formula  space group  theory  result  experiment
LiAl4O8H3  P21/m  DFT (r2SCAN)  theoretical E_g^dir 6.87 eV  -
Ga2LiCsS2Cl4  C2/c  hybrid DFT (HSE06)  theoretical E_g^dir 4.77 eV; theoretical electronic band gap E_g with SOC included 4.76 eV; volumetric mass density 2.49 g/cc; decomposition energy ΔE_d (compound minus competing phases) 43 meV/atom  -
Sc2TeO6  P42/mnm  DFT (r2SCAN)  theoretical E_g^dir 3.09 eV  -
Si2CTe  P-421m  hybrid DFT (HSE06)  theoretical E_g^dir 2.57 eV  -
PbPtS  P213  hybrid DFT (HSE06)  theoretical E_g^dir 0.69 eV  -
KLuMg6S8  P-3m1  hybrid DFT (HSE06)  theoretical E_g^dir 3.98 eV  -
Tc6Cu3LiTe3S8  R-3c  DFT (r2SCAN)  theoretical E_g^dir 1.03 eV  -
CuAsTeSe  C2/m  hybrid DFT (HSE06)  theoretical E_g^dir 0.62 eV  -
AlInTe2ICl  P3m1  hybrid DFT (HSE06)  theoretical E_g^dir 2.15 eV; theoretical electronic band gap E_g with SOC included 1.79 eV  -
NbVO5  C2  r2SCAN+U  theoretical E_g^dir 2.29 eV  -
YN (yttrium(III) nitride)  P63/mmc  hybrid DFT (HSE06)  theoretical E_g^dir 1.96 eV; volumetric mass density 5.02 g/cc; decomposition energy ΔE_d (compound minus competing phases) 100 meV/atom  YN (Fm-3m): smallest direct gap 1.45 eV (powder, optical absorption edge); YN (cubic, Fm-3m): density 5.9 g/cm³ (theoretical density)
RuSi2  Cmce  hybrid DFT (HSE06)  theoretical E_g^dir 1.14 eV  -
ScAgTe2  R3m  hybrid DFT (HSE06)  theoretical E_g^dir 1.88 eV; volumetric mass density 5.78 g/cc; decomposition energy ΔE_d (compound minus competing phases) -14 meV/atom  -
TiGeO4  Cmmm  DFT (r2SCAN)  theoretical E_g^dir 1.71 eV  -
CsSi8H  P21/m  hybrid DFT (HSE06)  theoretical E_g^dir 1.25 eV  -
Hg2SiSe4  Pc  hybrid DFT (HSE06)  theoretical E_g^dir 1.69 eV  -